formula	symmetry	case	theory	remark	result	lab value
Zr5Fe2B2C5	#65	-	PBE	-	E_f -0.43 eV atom⁻¹	-
SnZn3Se4	P4/mmm	-	LAK	doubtful: it includes the strain energy of another functional's geometry	E_f -0.38 eV atom⁻¹	-
CdTeMoO6	P-421m	-1.2% biaxial strain in the (001) plane	rev-vdW-DF2	-	effective mass of electrons 1.47 m_e	-
Bi2TiAlO6	P4/mmm	at 1.5 GPa	PBEsol	-	mean atomic volume 11.4 Å³ per atom	-
Ba2NiO3F	#129	-	r²SCAN	-	net spin moment 0.14 μ_B/atom	-
cadmium monosulfide (CdS)	#119	with the lattice vectors of MnS	PBE	doubtful	effective mass of electrons 0.15 m_e	unstrained CdS (phase not stated): electron mass = 0.21 m_e (weighted average over directions)
monoclinic cobalt monogermanide	-	sheared by +4.5% between the [010] and [100] axes	vdW-DF-cx	-	theoretical bandgap 0.00 eV	unstrained CoGe (P213): band gap = 0 eV (metallic, no gap)
Al2NP	#156	(0001) biaxial strain, ε = -1.2%	PBE	without LO-TO splitting	ω_max(Γ) 624 cm-1	-
fluorite-type cobalt disilicide	#225	(111) biaxial strain, ε = -1%	LDA	without LO-TO splitting	ω_max(Γ) 364 cm-1	-
InScO3	P63/mmc	+1.5% biaxial strain in the (0001) plane	MACE-MPA-0 (machine-learned potential)	-	mean atomic volume 13.4 Å³ per atom	-
Pt-Cu-Al compound PtCu5Al6	#47	-	PBEsol	-	E_f -0.32 eV atom⁻¹	-
SnGeSi2O8	#47	under uniaxial strain of +2.4% in the [010] direction	PBE	-	theoretical lowest direct band-gap energy E_dir 2.220 eV	-